DFT results

Calculations on a thin film exposing the (100) face of Y2AuSi2 (thickness ≈ 10 Å, indices referred to the ordered cell) with r²SCAN yield a density of states within about 0.2 eV of the Fermi level of 0.467 states/eV per atom.
With HSE, we obtain for HfNi4Al3 [P4/mmm, No. 123] a density of states within about 0.4 eV of the Fermi level of 0.365 states/eV per atom.
With GGA-PBEsol, we obtain for a neutral As vacancy (site 4 of 4) in In4AlPAs4 [Cm] (30-atom cell, from the pure elements) (remark: doubtful) a formation energy of 2.58 eV.
Calculations on SrP2 [P21/c, No. 14] with r²SCAN yield a lattice constant a of 6.152 Å, a lattice constant b of 11.95 Å and a lattice constant c of 7.499 Å. Experimentally, it has a = 6.12, b = 11.818, c = 7.441 Å (on the paper's own axes).
With r²SCAN, we obtain for Li substituting for Mg in CaMgAg4 [F-43m] (1 in 4) a density of states within about 0.4 eV of the Fermi level of 0.432 states/eV per atom.
With MACE-MPA-0 (machine-learned potential), we obtain for the (001) surface of BaSO4 [Pnma] (3.6 Å film) a surface energy of 0.38 J/m².
Calculations on CdZn3Se2Te2 [R3m, No. 160] with HISS yield a theoretical smallest direct gap of 1.813 eV and a hole mass (harmonic mean over directions) of 0.290 m_e.
With mBEEF, we obtain for Pt substituting for W in WAs2 [C2/m] (16.7% Pt) a density of states within about 0.4 eV of the Fermi level of 0.409 states/eV per atom.
Calculations on Cd4HgSeTe4 [P1, No. 1] with Stillinger-Weber (force field) yield a volume of 32.6 Å³ per atom.
With HSE, we obtain for a (100) slab of Mg2Cd2ZnS5 [Imm2, No. 44] (slab thickness = 4.0 Å) a mean distance to the nearest neighbour of 2.354 Å, a distance between the film's outermost nuclei of 2.451 Å and a shortest distance between two atoms of 2.263 Å.
With HSE, we obtain for a two-dimensional crystal of Sn2Te3 [Pnma, No. 62] (1L) a theoretical band gap of 0.46 eV.
With r²SCAN, we obtain for the V_O^0 defect (next to 2 Ru and 1 W) in RuWO5 [Amm2, No. 38] (28-atom supercell) a mean outward shift of the defect site's first shell of neighbours of -0.034 Å and a largest shift of a host atom of 0.123 Å.
Calculations on a (001) slab of HfGa2-type TiAl2 (slab thickness = 12.1 Å) with r²SCAN yield a work function of 4.35 eV.
Calculations on a (100) slab of Ti2Te [C2/m, No. 12] (slab thickness = 14.1 Å) with v2-sregTM yield a work function of 4.05 eV.
Calculations on the Si_Ag defect in Ti2Ag [I4/mmm, No. 139] (1/9 substitution) with r²SCAN yield a substitution energy of -0.57 eV.
With r²SCAN, we obtain for TiCo2Al3 [P4/mmm] a density of states within about 0.4 eV of the Fermi level of 0.543 states/eV per atom.
With MACE-MPA-0 (machine-learned potential), we obtain for Ag2SiTe3 [Cc] (remark: without LO-TO splitting) a highest zone-center phonon frequency of 324 cm⁻¹.
Calculations on a sheet of SrH2S2 [P-3m1] (1 layer) with BEEF-vdW yield a mean electron effective mass of 0.57 electron masses.
Calculations on Cd substituting for In (site 2 of 3) in In3Ga2Al3P8 [Cm] (1 in 6) with HSE (remark: doubtful: it includes the strain energy of another functional's geometry) yield a substitution energy of 1.43 eV.
Calculations on a neutral V-on-Mo antisite (site 2 of 3) in VMo7 [R-3m] (32-atom cell, V-rich) with vdW-DF2 (remark: doubtful: it includes the strain energy of another functional's geometry) yield a formation energy of -0.62 eV.
Calculations on a (101) slab of Ta3W2Ru [P4/mmm, No. 123] (slab thickness = 12.1 Å) with HISS+SOC (remark: doubtful: it includes the strain energy of another functional's geometry) yield a surface energy of 3.79 J/m².
With r2SCAN+SOC, we obtain for the (110) surface of YPd2Sn [Fm-3m] (9.5 Å film) a work function of 3.40 eV.
Calculations on the (111) surface of AuCu3-type YTl3 [Pm-3m] (8.1 Å film) with GGA-PBEsol yield a surface energy of 0.70 J/m².
Calculations on the In_Tl defect (site 1 of 2) in Tl2HgGeBr6 [R3, No. 146] (1/6 substitution) with DFT-LDA yield a theoretical widest gap near the Fermi level of 0.570 eV and a theoretical gap between filled and empty levels of 0.570 eV.
With r²SCAN, we obtain for the Ru_Zr^0 defect (11-fold site) in ZrRuSi [Cc, No. 9] (36-atom supercell, referenced to the pure elements) a formation energy of 2.22 eV.
With GGA-PBEsol, we obtain for the (010) surface of Mg3In2Ga [Cmmm] (6.8 Å film) a surface energy of 0.73 J/m².
Calculations on the V_Ge^0 defect in CaRhGeSi2 [I4mm, No. 107] (25-atom supercell) with r²SCAN yield a mean outward shift of the defect site's first shell of neighbours of 0.123 Å and a largest shift of a host atom of 0.184 Å.
Calculations on the As_Al^0 defect (site 2 of 4) in In2Al2AsSb3 [Cm, No. 8] (48-atom supercell, referenced to the pure elements) with MACE-MPA-0 (machine-learned potential) yield a formation energy of 1.16 eV.
Calculations on Ga6N2P3As [Cm, No. 8] with r²SCAN yield a formation energy of -0.37 eV per atom.
With HSE, we obtain for HfNi6Si6 [P6/mmm, No. 191] (remark: doubtful: it includes the strain energy of another functional's geometry) a formation energy of -0.57 eV per atom.
With BEEF-vdW, we obtain for the Na_Ta defect in tantalum metal [Im-3m, No. 229] (1/32 substitution) a substitution energy of 3.60 eV.
Calculations on a (010) slab of MgCd2O3 [Cc, No. 9] (slab thickness = 5.2 Å) with r²SCAN yield an electron affinity of 3.98 eV.